Formula & Symmetry & System & experiment & Theory & Remark & Result \\
\hline
Ni3S4 & C2/m & - & - & revTPSS & - & average DOS within approximately ±0.2 eV of the Fermi level 0.600 states/eV per atom \\
Cs2NaYbCl6 & Fm-3m & +2.4% biaxial strain in the (001) plane, other dimensions held & - & r2SCAN & 4f levels left out & strain energy Es 4.645 meV/atom; ⟨σ∥⟩ (tension positive) 1.129 GPa \\
NiPtCa₂O₆ & R3̄ & - & - & PBEsol & - & cell volume per atom 10.8 Å^3/atom \\
Mg₄Au₃ & I4/mmm & +3.6% biaxial strain parallel to (110) & - & PBEsol & - & average DOS within approximately ±0.2 eV of the Fermi level 0.317 states/eV per atom; strain energy Es 21.04 meV/atom; ⟨σ∥⟩ (tension positive) 4.676 GPa \\
Al₂ZnO₄ spinel & - & +1.2% biaxial strain parallel to (111) & - & r2SCANh & - & theoretical electronic band gap 5.44 eV \\
La₆Sb₃PSe₂ & C2/m & - & - & PBEsol & - & K0 66 GPa \\
Sn₄Pd₂CaSrSi₂ & C2 & - & - & HSE06 & - & formation energy from the elements -0.38 eV/atom \\
In₂CuAg₂ & C2/m & +1.5% biaxial strain parallel to (010) & - & OFR2 & - & average DOS within approximately ±0.2 eV of the Fermi level 0.304 states/eV per atom \\
GaAg₂ScS₄ & P1 & - & - & PBEsol & - & energy relative to the ordered I4̄ structure -0.492 meV/atom \\
Ru₇Ta & Fm3̄m & - & - & MS-B86bl & - & cell volume per atom 14.0 Å^3/atom \\
FeRuBi₂O₆ & P4/mmm & 20 GPa & - & HSE12s & doubtful: the run may have ended in a false, metastable or unconverged electronic or spin state & largest single-site spin moment (m_max) 3.411 Bohr magnetons \\
Ni₇Hf & P6̄m2 & - & - & r2SCAN & - & K0 200 GPa \\
C₄H₁₁NO₂S & Pmn2₁ & - & - & HSE06+D3 & - & theoretical lowest direct bandgap 8.095 eV; direction-averaged hole mass mh (harmonic mean) 1.468 m₀ \\
InLaCd₂Si & I4mm & - & - & optB86b-vdW & doubtful: it includes the strain energy of another functional's geometry & formation energy from the elements -0.30 eV/atom \\
MoW₃Se₄Te₄ & Cm & - & - & rev-vdW-DF2 & doubtful & electron effective mass 0.53 m₀ \\
InFeHf₂ & P4/mmm & - & - & PET-OMat-S (machine-learned potential) & - & stiffness matrix element C44 33.30 GPa; isotropic Poisson ratio (VRH) 0.361; vL (polycrystal) 3.702 km/s; transverse sound velocity vt of the polycrystalline aggregate 1.727 km/s; ΘD (elastic) 217.5 K \\
AlNiRh & P3m1 & - & - & MS-B86bl & doubtful & magnetization M 0.21 Bohr magnetons per atom \\
MnCd₃S₃Se & P4/mmm & - & - & PET-OMat-S (machine-learned potential) & not the ground state & cell volume per atom 20.8 Å^3/atom \\
ZnCN₂ & I4̄2d & - & volume = 13.16 Å³/atom (293 K, diffraction) & PBEsol & - & cell volume per atom 13.0 Å^3/atom \\
AlCo₂Si & Fm3̄m & spin-unpolarized & - & RPA@PBEsol & doubtful: it includes the strain energy of another functional's geometry & energy difference ΔE relative to the calculation started from ferromagnetic (FM) order 55.73 meV per Co atom \\
monoclinic HfO₂ & - & -2.25% biaxial strain parallel to (001) & unstrained HfO2 (monoclinic, P21/c): band gap = 5.7 eV & HSE06@PBE & - & theoretical electronic band gap 5.94 eV \\
LaN₂ & Fm3̄m & - & - & LDA & doubtful: the cell is unstable against strain in DFT & stiffness matrix element C11 26.36 GPa; stiffness matrix element C12 160.0 GPa; stiffness matrix element C44 23.94 GPa \\
Ni₂PdFe₂Mn & Pmmm & - & - & SevenNet-l3i5 (machine-learned potential) & not the ground state & lowest optical phonon frequency at Γ (imaginary shown as negative) 59.87 1/cm \\
alpha-cristobalite GeO2 & P41212 & +3.6% shear strain between [100] and [001] & unstrained GeO2 (rutile, P42/mnm): band gap = 4.68 eV (10 K, optical absorption) & HSE06 & - & theoretical lowest direct bandgap 5.524 eV; direction-averaged hole mass mh (harmonic mean) 2.852 m₀; strain energy Es 3.003 meV/atom; stress in shear 1.712 GPa \\